DFT results

compound & symmetry & system & method & result & experimental value \\
\hline
tetragonal FeNiO6Sr2 & P4/mmm, tetragonal & - & rSCAN & near-Fermi-level density of states (DOS, window half-width ≈ 0.2 eV) 0.358 states/eV per atom; maximum site-projected spin moment 3.193 Bohr magnetons & - \\
rhombohedral Cd2IP & R3m, rhombohedral & (0001)-plane biaxial strain: +1.5%, cell clamped out of plane & PBE+D3(BJ) & energy relative to the unstrained structure 4.499 meV atom⁻¹; average in-plane stress (tensile positive) 1.460 GPa & - \\
tetragonal Ba2O6PbTi & P4/mmm, tetragonal & - & PBE & enthalpy of formation -2.34 eV/atom & - \\
sulvanite copper niobium sulfide & P-43m, cubic & - & r²SCAN & theoretical smallest direct gap 2.248 eV & - \\
orthorhombic ordered Ga0.5Al0.5Sb0.25P0.25As0.5 & Ama2, orthorhombic & - & GFN1-xTB (tight binding) & longitudinal acoustic velocity (polycrystalline average) 4.739 km/s; transverse acoustic velocity v_T in polycrystalline form 2.423 km/s; elastic Debye temperature θ_D 282.3 K & - \\
anatase-type ZrO2 & I41/amd & - & PBE & volume 14.7 Å³ per atom & ZrO2 (P21/c): volume = 11.73 Å³/atom (298 K, diffraction) \\
trigonal ordered In0.25Ga0.75Se0.5S0.5 & P3m1, trigonal & (0001)-plane biaxial strain: +3%, cell clamped out of plane & LDA & theoretical smallest direct gap 0.362 eV & - \\
triclinic AgSScTe & P1, triclinic & - & PET-OMat-S (machine-learned potential) & volume 28.9 Å³ per atom & - \\
monoclinic NbSe6SnTi & Cm, monoclinic & - & PBE+D3(BJ) & theoretical band gap 0.00 eV & - \\
TaNbSi4 & P2 & +3.38% shear strain between [001] and [100] & r²SCAN & near-Fermi-level density of states (DOS, window half-width ≈ 0.4 eV) 0.283 states/eV per atom; energy relative to the unstrained structure 7.819 meV atom⁻¹; τ 5.097 GPa & - \\
tetragonal Li2MgO7Sb2 & I4/mmm, tetragonal & at a pressure of 9 GPa & PET-OMAD-S+D3(BJ) (machine-learned potential) & volume 10.1 Å³ per atom & - \\
monoclinic Na2H3CO4F & P2_1/m, monoclinic & (010) in-plane biaxial strain of -1% & vdW-DF-cx & electron band mass 0.60 mₑ & - \\